PBE+D3 gives AlN (aluminum nitride) (No. 225) (+1% uniaxial strain along [111]) a volume of 8.4 Å³/atom. When unstrained AlN (P63mc) is measured, the volume is 10.43 Å³/atom (diffraction). CHGNet 0.3.0 (machine-learned potential) gives Bi1 O6 Sr2 Ta1 (No. 87) a volume of 15.2 Å³/atom. SevenNet-l3i5+D3(BJ) (machine-learned potential) predicts that In2GaAlO6 (P-6m2) (+1.5% biaxial strain in the (11-20) plane) has a volume of 11.6 Å³/atom. DFT-PBEsol gives NaPO3 (R-3c) a volume of 8.2 Å³/atom. In experiments on NaPO3 (P21/c), the volume is 13.12 Å³/atom (diffraction).